DFT results

With HSEsol, we obtain for cubic perovskite CsCdBr3 [Pm-3m] a calculated least direct gap of 2.32 eV and a density of 4.92 g/cm³. When CsCdBr3 (P63/mmc) is measured, the optical gap is 4.1 eV (experimental value quoted from earlier work). When CsCdBr3 (hexagonal, P63/mmc) is measured, the density is 4.77 g/cm³.

With r2SCAN, we obtain for ScBa2O3F [I4mm] a calculated band gap of 4.01 eV.